Computed values

| compound | symmetry | system | method | remark | result | experiment |
|---|---|---|---|---|---|---|
| HfPtSSe3 | P3m1 | - | rVV10 | - | volume per atom 23.6 Å^3/atom | - |
| CsNaMoCl6 | P312 | - | r2SCAN | - | formation energy from the elements -1.62 eV atom⁻¹ | - |
| AgPt3 | Pmmm | - | PBEsol | - | formation energy from the elements 0.04 eV atom⁻¹ | - |
| AgCuIn2Se4 | I-42m | - | WC | - | volume per atom 25.7 Å^3/atom | - |
| Ca2Cu2SiGe | P-6m2 | on the lattice of Ca2Zn2SiGe | r2SCAN | - | electronic density of states near the Fermi level (within about 0.2 eV) 0.810 states/eV per atom | - |
| ScCo2Sn | Fm-3m | +1.5% biaxial strain in the (001) plane | PET-OMat-S (machine-learned potential) | without LO-TO splitting | highest phonon wavenumber at q = 0 (without LO–TO splitting) 262 cm⁻¹ | - |
| AuAg2 | C2/m | - | CHGNet 0.3.0 (machine-learned potential) | - | volume per atom 18.0 Å^3/atom | - |
| HfSnSSe3 | P3m1 | - | rev-vdW-DF2 | without LO-TO splitting | highest phonon wavenumber at q = 0 (without LO–TO splitting) 311 cm⁻¹ | - |
| CdAl4As4Te | R3m | - | PBEsol | - | computed VBM–CBM gap 0.71 eV | - |
| BaTl2Se4 | Cccm | - | PET-OMat-S (machine-learned potential) | - | lowest ω_opt(Γ) (< 0 if imaginary) 25.15 cm⁻¹ | - |
| marcasite FeS2 | Pnnm | +1.5% biaxial strain in the (001) plane | HSEsol | - | computed minimum vertical band gap 2.929 eV | - |
| MgCd2Se3 | P3m1 | - | r2SCAN | - | lowest ω_opt(Γ) (< 0 if imaginary) 22.95 cm⁻¹; lattice thermal conductivity (κ_xx + κ_yy + κ_zz)/3 at room temperature 5.579 W/(m K); phonon thermal conductivity perpendicular to the c-axis at room temperature 6.331 W/(m K); isotropic average of the lattice thermal conductivity tensor at room temperature in the absence of isotopic disorder 5.754 W/(m K) | - |
| wurtzite CdO | - | starting from the wurtzite structure | WC | - | volume per atom 16.1 Å^3/atom | CdO (Fm-3m): volume 12.95 Å³/atom (diffraction) |
| SrMgS2O8 | R-3 | -1.5% isotropic strain within the (0001) plane | MACE-MPA-0 (machine-learned potential) | - | volume per atom 12.1 Å^3/atom | - |
| CsKSe | P42/mmc | cell parameters taken from CsKS | HSE06 | - | lowest ω_opt(Γ) (< 0 if imaginary) 49.03 cm⁻¹ | - |
| Co3PtN | Pm-3m | - | r2SCAN+SOC | - | electronic density of states near the Fermi level (within about 0.2 eV) 0.815 states/eV per atom; largest local spin magnetic moment μ_spin 1.763 μB; maximum absolute local orbital moment 0.097 μB | - |
| D03 Fe3Ge | - | - | N12 | - | volume per atom 11.1 Å^3/atom | Fe3Ge (P63/mmc): volume 12.21 Å³/atom (diffraction) |
| ordered HfS1.5Se0.5 | Pm | -1.5% isotropic strain within the (100) plane | HSE06+D3 | - | computed VBM–CBM gap 1.30 eV | - |
| ordered MoSe0.25Te1.75 | Cm | - | GW (G0W0@HSE06) | - | computed VBM–CBM gap 1.24 eV | - |
| ordered BaTe0.25Se0.75 | R-3m | - | LDA | - | computed VBM–CBM gap 1.41 eV | - |
| InGa2BPN3 | Cm | - | r2SCAN | - | average distance from the N site to its first coordination shell 1.915 Å | - |
| Ba3In2WO9 | P-3m1 | - | HISS+SOC | - | computed minimum vertical band gap 4.382 eV | - |
| Rb3CuI2 | Immm | +1% biaxial strain in the (001) plane | MACE-MPA-0 (machine-learned potential) | without LO-TO splitting | highest phonon wavenumber at q = 0 (without LO–TO splitting) 77 cm⁻¹ | - |
| ordered YFe2Sn0.5Si1.5 | Amm2 | - | PBEsol+DMFT | - | largest paramagnetic-state d-shell local moment at long times 1.218 μB; largest instantaneous d-shell magnetic moment 2.084 μB; mass enhancement factor 2.469 | - |